* monoclinic AlGa5N4P2 (Cm, monoclinic), (001)-plane biaxial strain: -2%: GGA-PBE lattice constant a 12.48 Å, lattice constant b 3.354 Å, lattice constant c 8.283 Å, density 4.916 g/cm³, mean distance to the nearest neighbour 2.018 Å, shortest distance from Ga to its first shell of neighbours 1.944 Å
* PbCdTe2 (R-3m), -0.75% biaxial strain in the (0001) plane: GGA-PBEsol energy relative to the unstrained cell 0.823 meV/atom, mean in-plane stress, positive in tension -0.509 GPa
* monoclinic Mn3PtTe4 (C2/m, monoclinic), spin-restricted: GGA-PBE (remark: doubtful: it includes the strain energy of another functional's geometry) energy relative to the ferromagnetic start 545.4 meV per Mn atom
* SrAu2O4 (I41/a): GGA-PBEsol (remark: doubtful) hole mass (harmonic mean over directions) 3.593 m_e
* tetragonal GeHf2O8Si (I-4, tetragonal): MACE-MPA-0 (machine-learned potential) shear modulus (Hill average) 96.50 GPa, Young's modulus (Hill average) 253.0 GPa, elastic constant C11 411.2 GPa, elastic constant C12 168.1 GPa, elastic constant C13 140.2 GPa, elastic constant C33 312.2 GPa
* monoclinic Mo3Si8W (C2/m, monoclinic): r²SCAN volume 13 Å³/atom
* GaAlP2 (P3m1), on the lattice of GaAlAs2: PET-MAD-S 1.6+D3(BJ) (machine-learned potential) (remark: without LO-TO splitting) top optical phonon 386 cm-1
* cubic NbPtSi (F-43m, cubic): MACE-MPA-0 (machine-learned potential) volume 18 Å³/atom; vs lab value: NbPtSi (Pnma): volume 15.00 Å³/atom (diffraction)
* SnGeSi4N8 (Pm): RPBE (remark: doubtful: it includes the strain energy of another functional's geometry) energy of formation -0.4 eV/atom
* orthorhombic F10KTi2V (Fdd2, orthorhombic): PBE+U energy of formation -3.5 eV/atom
* hexagonal indium(III) phosphide (P63mc, hexagonal), same cell size and shape as InAs: GGA-PBEsol elastic constant C44 24.98 GPa, Poisson's ratio (Hill average) 0.187, longitudinal speed of sound in a polycrystal 4.235 km/s, transverse speed of sound in a polycrystal 2.627 km/s, elastic Debye temperature 283.2 K; vs lab value: unstrained InP (F-43m): Poisson's ratio 0.36; unstrained InP (zincblende, F-43m): longitudinal speed of sound 5.13 km/s (300 K), transverse speed of sound 3.1 km/s (300 K), Debye temperature 321 K (300 K)
* tetragonal sodium peroxide (P42/mmc, tetragonal): DFT-LDA (remark: without LO-TO splitting) top optical phonon 437 cm-1; vs lab value: NaO (P-62m): highest zone-centre phonon 794 cm⁻¹ (powder, Raman)
* trigonal GaN3ScY (P3m1, trigonal): GGA-PBE hole mass (harmonic mean over directions) 0.639 m_e
* orthorhombic B2CoFe2Pd (Pma2, orthorhombic): GGA-PBEsol density 8.795 g/cm³, mean distance to the nearest neighbour 2.146 Å, lattice constant a 4.359 Å, lattice constant b 5.096 Å, lattice constant c 5.077 Å, mean distance from the Pd site to its 15 nearest neighbours 2.564 Å
* 2H-tungsten diselenide, +3% (0001) biaxial strain, out-of-plane dimension fixed: DFT-LDA lowest optical phonon at the zone centre (negative if imaginary) 21.22 cm⁻¹
* rhombohedral CuNb (R-3m, rhombohedral): PBE+SOC density of states within about 0.2 eV of the Fermi level 0.854 states/eV per atom, mean Fermi velocity 5.358 10⁵ m/s
* monoclinic Re2SSe3 (Cm, monoclinic): r²SCAN density of states within about 0.2 eV of the Fermi level 0.351 states/eV per atom
* trigonal Be2ScSi2Ti (P-3m1, trigonal), under 4 GPa pressure: DFT-LDA density of states within about 0.2 eV of the Fermi level 0.364 states/eV per atom
* orthorhombic GeO6Si2 (C222, orthorhombic), +3% [001] uniaxial strain, lateral dimensions fixed: GGA-PBEsol mean distance to the nearest neighbour 1.641 Å, shortest distance from O to its first shell of neighbours 1.627 Å, longest distance from O to its first shell of neighbours 1.742 Å
* rhombohedral Li16N8OSb2 (R-3, rhombohedral), under 3 GPa pressure: GGA-PBE hole mass (harmonic mean over directions) 0.836 m_e
* tetragonal zirconium germanate (P-421m, tetragonal): SevenNet-l3i5 (machine-learned potential) shear modulus (Hill average) 95.42 GPa, Young's modulus (Hill average) 245.9 GPa, elastic constant C11 241.9 GPa, elastic constant C12 154.1 GPa, elastic constant C13 144.1 GPa, elastic constant C33 420.5 GPa
* rock-salt TaC (Fm-3m), -2% uniaxial strain along [111]: GGA-PBE lattice constant a 4.465 Å, density 14.40 g/cm³, mean distance to the nearest neighbour 2.233 Å, shortest distance from Ta to its first shell of neighbours 2.233 Å, longest distance from Ta to its first shell of neighbours 2.233 Å, mean transverse strain 0.581 %; vs lab value: unstrained TaC (NaCl type, Fm-3m): density 14.49 g/cm³; unstrained TaC (cubic, Fm-3m): a = 4.455 Å
* zinc-blende scandium mononitride: MACE-MPA-0 (machine-learned potential) shear modulus (Hill average) 40.68 GPa, Young's modulus (Hill average) 111.4 GPa, elastic constant C11 174.6 GPa, elastic constant C12 125.4 GPa, elastic constant C44 57.00 GPa
* rhombohedral Ge2SeTe (R3m, rhombohedral), (0001)-plane biaxial strain: -1%: GGA-PBEsol lattice constant a 4.006 Å, lattice constant c 41.03 Å, density 6.149 g/cm³, mean distance to the nearest neighbour 2.734 Å, shortest distance from Ge to its first shell of neighbours 2.667 Å, longest distance from Ge to its first shell of neighbours 3.097 Å
* tetragonal Br5Na2Rb3 (I4/mmm, tetragonal), +4.5% (001) biaxial strain, out-of-plane dimension fixed: r²SCAN+D3(BJ) hole mass (harmonic mean over directions) 1.906 m_e, energy relative to the unstrained cell 16.60 meV/atom, mean in-plane stress, positive in tension 1.456 GPa
* orthorhombic O4TaV (Cmc21, orthorhombic): PET-OMat-S (machine-learned potential) lowest optical phonon at the zone centre (negative if imaginary) -68.45 cm⁻¹
* Mn3Ga (Pm-3n): MACE-MPA-0 (machine-learned potential) (remark: not the ground state) lowest optical phonon at the zone centre (negative if imaginary) 81.24 cm⁻¹
* Hf2ZrNbO8 (P-4m2): MACE-MPA-0 (machine-learned potential) (remark: without LO-TO splitting) top optical phonon 656 cm-1
* orthorhombic Ag2Al6Co2CuNi (Pmm2, orthorhombic): r²SCAN net moment 0.1 μB/atom
* tetragonal BaO2SSn (P4/mmm, tetragonal), under 4 GPa pressure: GGA-PBEsol (remark: doubtful) density of states within about 0.2 eV of the Fermi level 0.080 states/eV per atom
* triclinic F5Mn3O (P-1, triclinic), (001)-plane biaxial strain: +3%: CHGNet 0.3.0 (machine-learned potential) (remark: not the ground state) energy relative to the unstrained cell 5.756 meV/atom, mean in-plane stress, positive in tension 2.169 GPa
* orthorhombic GeO6Ti2 (C222, orthorhombic): MACE-MPA-0 (machine-learned potential) (remark: without LO-TO splitting) top optical phonon 925 cm-1